Simulation summary

PET-OMAD-S (machine-learned potential) run on CaO (P63/mmc) (remark: without LO-TO splitting) finished: highest zone-center phonon = 378 cm⁻¹; vs measured: CaO (Fm-3m): highest zone-centre phonon 311 cm⁻¹
PBEsol run on Ti5CrSe6 (P-31m, #162) finished: density of states within about 0.4 eV of the Fermi level = 0.783 states/eV per atom, spin polarisation near the Fermi level = 15.66 %, shear modulus (Hill average) = 71.79 GPa, Young's modulus (Hill average) = 172.5 GPa, highest zone-centre vibration of the computed cell = 299.6 cm⁻¹, largest spin moment on one atom = 2.660 μB
BLYP run on Heusler MnCo2Si (Fm-3m), +4.5% biaxial strain in the (110) plane finished: magnetic moment = 1.25 μB per atom; vs measured: unstrained MnCo2Si (Heusler L2_1, Fm-3m): saturation moment per atom 1.25 μB (low temperature magnetometry)
r2SCAN run on Rh2Ni2Mg3In (Fmmm), +3% biaxial strain in the (100) plane, other dimensions held finished: density of states within about 0.2 eV of the Fermi level = 0.250 states/eV per atom, energy relative to the unstrained cell = 21.49 meV/atom, mean in-plane stress, positive in tension = 7.349 GPa
PBEsol run on Sb2SeSTe (Cc, #9) (remark: without LO-TO splitting) finished: highest zone-center phonon = 294 cm⁻¹
r2SCAN+SOC run on VFe3 (Pm-3m, #221), +1% strain along [111], no Poisson relaxation (remark: doubtful) finished: magnetic moment = 1.19 μB per atom
HSE12s run on HfIrSi2 (Pmn21, #31) finished: volume = 15.1 Å³ per atom
HSE06 run on ordered Sn0.125Si0.875 (P-4m2, #115), ε_biax = +1.2% in the (001) plane finished: computed band gap = 0.82 eV
SevenNet-l3i5 (machine-learned potential) run on Sr2ThLi2Se5 (C2/m, #12) finished: lowest optical phonon at the zone centre (negative if imaginary) = 47.34 cm⁻¹
LDA run on ordered ZnS0.5Se0.25Te0.25 (P3m1, #156) (remark: doubtful: it includes the strain energy of another functional's geometry) finished: formation energy = -0.65 eV per atom
optB86b-vdW run on ordered Hf0.5Zr0.5SnS4 (C2/m, #12) (remark: doubtful: it includes the strain energy of another functional's geometry) finished: energy of mixing from ZrSnS4 and HfSnS4 in the P2/m structure = 0.201 meV/atom
PBEsol run on InBPSb (P21/m, #11) finished: density = 5.613 g/cm³, mean distance to the nearest neighbour = 2.179 Å, lattice constant a = 3.185 Å, lattice constant b = 5.515 Å, lattice constant c = 9.506 Å, β of the conventional cell = 99.55 °
MS-B86bl run on GdIr2Ga2 (I4/mmm, #139) finished: density of states within about 0.2 eV of the Fermi level = 0.466 states/eV per atom, spin polarisation near the Fermi level = -10.84 %, largest spin moment on one atom = 6.890 μB
r2SCAN run on NaBrF2 (P63/mmc, #194), uniaxial strain ∥ [0001]: -1.5% (remark: without LO-TO splitting) finished: highest zone-center phonon = 525 cm⁻¹
r2SCAN+rVV10 run on TaCo5 (Cmmm) finished: magnetic moment = 1.07 μB per atom
mBEEF run on TaNbC (Cm, #8) finished: formation energy = -0.55 eV per atom